According to r2SCAN meta-GGA, bromine on the tellurium site (Br_Te) (site 3 of 3) in Zr₅Te₆ (zirconium telluride) (space group P3̄m1) (1 in 18) has an electronic DOS in a window of about ±0.4 eV centered on the Fermi energy of 0.553 states/eV per atom.
According to DFT (PBEsol), LaY₂Sc₂ intermetallic (space group P4/mbm) has a formation enthalpy of 0.1 eV per atom.
At the vdW-DF-cx level, Se substituting for As in Al3N2As (space group I-4m2) (under -0.75% of biaxial strain in the (001) plane (on the ordered crystal's own axes), 11.1% Se) shows an electronic DOS in a window of about ±0.4 eV centered on the Fermi energy of 0.135 states/eV per atom.
At the PET-OMAD-S (machine-learned potential) level, La₆InPb₂ intermetallic (space group P6̄2m) shows a formation enthalpy of -0.4 eV per atom.
At the BLYP level, arsenic on the chromium site (As_Cr) in cubic Laves phase Cr₂Nb (1 in 16) shows an electronic DOS in a window of about ±0.4 eV centered on the Fermi energy of 1.056 states/eV per atom.
At the r²SCAN+SOC level, a (001)-oriented surface of TaW₂Mo₈ intermetallic (space group C2/m) (17.8 Å film) (remark: doubtful: it includes the strain energy of another functional's geometry) shows a specific surface energy of 3.5 J/m^2.
At the DFT (PBEsol) level, ordered Cs₀.₅Rb₀.₅SrCl₃ (space group Cmmm) shows a G_H of 9.60 GPa, a Young's modulus E in the Hill approximation of 25.28 GPa, a largest normal-mode wavenumber at the simulation cell's Brillouin-zone center of 237.1 cm-1, a ν_H of 0.317, an aggregate compressional wave velocity V_P of 3.451 km/s and a polycrystalline shear wave velocity of 1.787 km/s.
At the DFT-LDA level, a sheet of NbSn2PtS8 (space group P2/m) (1 layer) (remark: doubtful) shows an electronic DOS in a window of about ±0.2 eV centered on the Fermi energy of 0.318 states/eV per atom.
At the r2SCAN meta-GGA level, RuSn₅Pb₃ intermetallic (space group P6̄2m) (remark: doubtful: the cell and its end members may not have kept one structure) shows an energy of mixing ΔE_mix (reference states: RuSn₈ and RuPb₈, both in space group P6̄2m) of -20.50 meV atom⁻¹.
At the optPBE-vdW level, CaNbO3 (space group R-3m) shows a theoretical E_g of 0.0 eV.
At the r2SCAN meta-GGA level, YbNi₂P₂ (ytterbium nickel phosphide) (space group Fmmm) shows a mean atomic volume of 14 Å³/atom.
According to PET-OMat-S (machine-learned potential), Lu₂Sc₂HfN₄ (lutetium scandium hafnium nitride) (space group Cm) has a formation enthalpy of -1.7 eV per atom.
According to r²SCAN+SOC, Ta₂Co intermetallic (space group I4/mcm) has an electronic DOS in a window of about ±0.4 eV centered on the Fermi energy of 0.862 states/eV per atom.
At the DFT (PBEsol) level, a (100)-oriented surface of Sc₂Pd₂Sn intermetallic (space group P4/mbm) (3.7 Å film) shows an electron work function of 4.0 eV.
According to r²SCAN+SOC, bismuth on the tantalum site (Bi_Ta) in TaNb₃Mo intermetallic (space group P1̄) (1 in 6) (remark: doubtful: it includes the strain energy of another functional's geometry) has a substitution energy E_sub of 0.9 eV.
At the DFT (PBEsol) level, Ta₆Fe₇ intermetallic (space group R3̄m) shows an electronic DOS in a window of about ±0.4 eV centered on the Fermi energy of 1.070 states/eV per atom, a spin polarization P close to the Fermi level of -9.15 % and a largest single-site spin moment (m_max) of 1.328 Bohr magnetons.
At the DFT (PBEsol) level, a neutral vacant hydrogen site (Va_H) in Rb₃PoH (space group R3̄m) (35-atom cell) shows a net magnetic moment of the simulation cell (spin only) of 1 Bohr magnetons and a largest single-site spin moment (m_max) of 0.019 Bohr magnetons.
According to r²SCAN+SOC, CV₂ (space group P3̄m1) has an electronic DOS in a window of about ±0.4 eV centered on the Fermi energy of 0.530 states/eV per atom.
At the HSE06 hybrid DFT level, a neutral vacant tellurium site (Va_Te) (site 1 of 4) in a sheet of ReTe₂ (rhenium telluride) (36-atom cell) (remark: doubtful) shows an ionisation energy of 4.7 eV.
At the DFT-LDA level, niobium on the tantalum site (Nb_Ta) (3-fold site) in Ta₃InB₂ (tantalum indium boride) (space group P6₃/mmc) (1 in 18) shows an electronic DOS in a window of about ±0.4 eV centered on the Fermi energy of 0.299 states/eV per atom.
According to PET-MAD-S 1.6 (machine-learned potential), CaAuZn₂Ga intermetallic (space group Fmm2) has a compression modulus of 72 GPa.
At the DFT (PBEsol) level, ZnCuMo₂O₈ (zinc copper molybdenum oxide) (space group P1̄) shows a photon energy at which the absorption coefficient reaches 10 μm⁻¹ of 2.304 eV, a reflectance (589 nm) of 26.30 %, an optical constant n at 589 nm of 3.051, a k (589 nm) of 0.383, an optical constant n at 193 nm of 2.039 and a k (193 nm) of 1.258.
At the r2SCAN meta-GGA level, Mo₄W₅Cr₃V₂Ta₂ (space group I4̄2m) shows a mean atomic volume of 15 Å³/atom.
According to r2SCAN meta-GGA, zinc on the titanium site (Zn_Ti) (6-fold site) in Ti₃C₂Si MAX phase (1 in 24) has a lattice constant a of 3.075 Å, a lattice constant c of 17.68 Å, a ⟨d_NN⟩ (dopant site, 6-fold coordination) of 2.258 Å and a relative change in volume per atom of 0.521 %.
According to DFT (PBEsol), MnCuCs₂I₂Cl₄ (space group Fmmm) (remark: doubtful: the cell and its end members may not have kept one structure) has an energy of mixing ΔE_mix (reference states: Cs₂CuMnCl₆ and Cs₂CuMnI₆, both in space group I4/mmm) of 29.05 meV atom⁻¹.
At the HSE06 hybrid DFT level, the (100) surface of Zr3W3N4 (space group C2) (11.8 Å film) shows a theoretical E_g of 0.0 eV.
At the DFT (PBEsol) level, Ca substituting for La in LaPd2Sb2 (space group Cmme) (1 in 6) shows an electronic DOS in a window of about ±0.4 eV centered on the Fermi energy of 0.411 states/eV per atom.
At the optB88-vdW level, Pd4Au3 (space group Immm) shows an electronic DOS in a window of about ±0.2 eV centered on the Fermi energy of 1.143 states/eV per atom.
As measured, bulk SnS (alpha-SnS, orthorhombic Pnma) has a smallest direct gap of 1.3 eV (single crystal, 300 K, spectroscopic ellipsometry). At the DFT (PBEsol) level, the (001) surface of SnS (space group P4/nmm) (11.5 Å film) shows a theoretical minimum direct energy gap of 0.923 eV.
At the r2SCAN meta-GGA level, neutral interstitial boron (Bᵢ) in MgPd₁₄In intermetallic (space group P4/mmm) (32-atom cell) shows an electronic DOS in a window of about ±0.4 eV centered on the Fermi energy of 0.956 states/eV per atom.
At the r2SCAN meta-GGA level, a (112̄0)-oriented surface of YHf₂N₃ (yttrium hafnium nitride) (space group P3̄m1) (9.7 Å film) shows a mean nearest-neighbour (NN) spacing of 2.200 Å, a separation of the film's two opposite outermost atomic planes of 8.866 Å and a shortest nearest-neighbor distance of 2.085 Å.
According to DFT (PBEsol), a (101̄0)-oriented surface of Y₃NiGa₃Si₂ (yttrium nickel gallium silicide) (space group P6̄2m) (17.6 Å film) has an electronic DOS in a window of about ±0.2 eV centered on the Fermi energy of 0.434 states/eV per atom.